DFT results

We ran DFT-LDA on HfTi3N4 (P-6m2) and found that its electronic DOS in a window of about ±0.2 eV centered on the Fermi energy is 0.317 states/eV per atom.
We ran DFT (PBEsol) on WIr2Cu (P4/mmm) (on the lattice of WIr2Al) and found that its electronic DOS in a window of about ±0.2 eV centered on the Fermi energy is 0.753 states/eV per atom, its Fermi velocity averaged over the Fermi surface is 5.478 10⁵ m/s, its ħω_p (directional average) is 7.165 eV, its intraband plasma energy for polarisation parallel to the basal plane is 7.595 eV, its c-axis Drude plasma frequency is 6.218 eV and its product of resistivity and electron mean free path, averaged over directions is 6.173 10⁻¹⁶ Ω m².
When matlockite-type SrFBr is calculated with DFT (PBEsol), the average volume per atom is 21.3 Å^3/atom.
We ran DFT-LDA on LiNO3 (R-3c) (remark: doubtful) and found that its conduction-band effective mass is 2.94 mₑ.
We ran DFT (PBEsol) on Cu3VSe4 (P-43m) and found that its lowest q = 0 optical phonon frequency ν_opt (minus sign if imaginary) is 73.36 1/cm, its isotropic average of the lattice thermal conductivity tensor at 300 K is 7.328 W m⁻¹ K⁻¹ and its Tr(κ_L)/3 at 300 K with zero isotopic mass variance is 7.503 W m⁻¹ K⁻¹. In experiments on it, the thermal conductivity is 5.79 W/(m K) (295 K, home-made apparatus).
We ran PET-OMAD-S (machine-learned potential) on beta-SrCN2 (+0.8% biaxial strain in the (0001) plane) and found that its average volume per atom is 17.0 Å^3/atom. As measured, unstrained SrCN2 (R-3m) has a volume of 17.12 Å³/atom (293 K, diffraction).
We ran WC on K2CuP (Cmcm) and found that its average volume per atom is 25.4 Å^3/atom.
We ran RPBE+D3 on In2AlN3 (Imm2) and found that its conduction-band effective mass is 0.10 mₑ.
We ran GW (G0W0 from PBE) on SrAlSiH (P3m1) (-1.5% biaxial strain in the (0001) plane) and found that its calculated minimum direct energy gap is 1.760 eV.
When GaAl2N3 (P3m1) (-2% biaxial strain in the (0001) plane) is calculated with DFT (PBE), the average volume per atom is 10.7 Å^3/atom.
We ran DFT (PBEsol) on BaAlGeH (P3m1) (at 4 GPa) and found that its average volume per atom is 19.3 Å^3/atom. Experimentally, BaAlGeH (P3m1) at ambient pressure has a volume of 21.32 Å³/atom (300 K, diffraction).
When AuGa2 (Fm-3m) (+2.4% uniaxial strain along [001]) is calculated with WC, the average volume per atom is 19.1 Å^3/atom. In experiments on unstrained AuGa2 (Fm-3m), the volume is 18.57 Å³/atom (diffraction).
We ran DFT (PBE) on Hf2Ge (I4/mcm) (at 9 GPa) and found that its average volume per atom is 18.5 Å^3/atom.
When wurtzite BAs (P63mc) is calculated with RPBE+D3, the hole effective mass (harmonic mean over directions) is 0.294 mₑ.
When CdZnTe2 (P-4m2) is calculated with PET-OMAD-S (machine-learned potential), the bulk modulus is 43 GPa.
When PbAl2C2 (P-3m1) is calculated with DFT (PBEsol), the electronic DOS in a window of about ±0.2 eV centered on the Fermi energy is 0.222 states/eV per atom.